Computed values

The (100) surface of RbAuI<sub>3</sub> (space group C2/m) (5.9 Å thick layer) was studied in PBEsol, where its ionization potential equals 4.90 eV.
A 2D form of BiSb<sub>3</sub>S<sub>3</sub>Te<sub>3</sub> (space group Cm) (1L nanosheet) was studied in PBE+D3(BJ) (remark: doubtful), where its ionization potential equals 5.80 eV.
A 2D form of GaSe was studied in LDA, where its ionization potential equals 5.51 eV.
The (10-10) surface of wurtzite BeO (space group P6<sub>3</sub>mc) (4.7 Å thick layer) was studied in HSE06@PBE, where its ionization potential equals 8.25 eV.
A 2D form of ordered GeS<sub>0.5</sub>Se<sub>0.5</sub> (space group Pmc2<sub>1</sub>) (1L nanosheet) was studied in LDA, where its ionization potential equals 4.45 eV. Experimentally, GeS0.5Se0.5 (alloy, Pnma) has an ionisation energy of 5.6 eV (XPS).
Within PBEsol, the (010) surface of AlNbO4 (space group Pbcn) (11.3 Å film) is found to have an ionization potential of 6.83 eV.
The (001) surface of rock salt KCl (12.5 Å thick layer) was studied in PBE, where its ionization potential equals 6.16 eV. Experiment gives KCl (Fm-3m) an ionisation energy of 8.72 eV (photoelectric threshold).
Within r2SCAN+rVV10, a 2D form of NbOBrI (space group C2) (1L nanosheet) is found to have an ionization potential of 5.64 eV.
Within r2SCAN, the (100) surface of MgTaNbO6 (space group P-421m) (9.5 Å film) is found to have an ionization potential of 8.30 eV.
The (010) surface of ordered Mg<sub>0.5</sub>Zn<sub>0.5</sub>O (space group C2/m) (4.5 Å thick layer) was studied in r2SCAN+D3(BJ), where its ionization potential equals 4.54 eV.
Within vdW-DF-cx, a 2D form of GeTiO<sub>3</sub> (space group R-3) (1L nanosheet) is found to have an ionization potential of 5.85 eV.
Within PBE, the (100) surface of ordered SrZr<sub>0.5</sub>Ti<sub>0.5</sub>O<sub>3</sub> (space group I4/m) (8.4 Å thick layer) is found to have an ionization potential of 5.71 eV.
The (100) surface of CaCdF4 (space group Pmmn) (7.8 Å film) was studied in PBE, where its ionization potential equals 7.05 eV.
Within PBE, the (11-20) surface of ordered Si<sub>0.5</sub>Ge<sub>0.25</sub>Sn<sub>0.25</sub> (space group P3m1) (d<sub>slab</sub> = 4.1 Å, hydrogen termination) is found to have an ionization potential of 5.48 eV.
A 2D form of SnF<sub>4</sub> (space group I4/mmm) (2 ML) was studied in LDA, where its ionization potential equals 10.98 eV.
The (010) surface of SnSiO4 (space group Cmmm) (9.7 Å film) was studied in PBEsol, where its ionization potential equals 7.02 eV.
A 2D form of BN (space group P-6m2) (2 ML) was studied in r2SCAN+rVV10 (remark: doubtful), where its ionization potential equals 6.09 eV.
The (110) surface of AlN (space group F-43m) (9.3 Å thick layer) was studied in PBEsol+D3(BJ), where its ionization potential equals 5.74 eV. In experiments on AlN (P63mc), the ionisation energy is 9.5 eV (air-exposed epitaxial film, unchanged after sputter and anneal, synchrotron ARUPS).
The (010) surface of Al3InN4 (space group Cm) (4.8 Å film) was studied in PBEsol, where its ionization potential equals 5.30 eV.
The (001) surface of SnS<sub>2</sub> (space group Fd-3m) (10.4 Å thick layer) was studied in PBE, where its ionization potential equals 5.77 eV. Experiment gives SnS2 (2H polytype, hexagonal layered, P-3m1) an ionisation energy of 6.44 eV (single crystal, (001) face, 300 K, XPS valence band and secondary electron cut-off).
The (11-20) surface of CaTiO<sub>2</sub>Te (space group P3m1) (7.3 Å thick layer) was studied in r2SCAN, where its ionization potential equals 4.31 eV.
The (100) surface of InBAsP (space group Pmn2<sub>1</sub>) (5.5 Å thick layer) was studied in HSE06@PBE, where its ionization potential equals 5.46 eV.
Within LDA, the (11-20) surface of Si<sub>3</sub>Ge<sub>2</sub>Sn (space group P3m1) (d<sub>slab</sub> = 8.1 Å, hydrogen termination) is found to have an ionization potential of 4.48 eV.
The (001) surface of rutile HfO<sub>2</sub> (6.4 Å thick layer) was studied in revPBE, where its ionization potential equals 6.18 eV.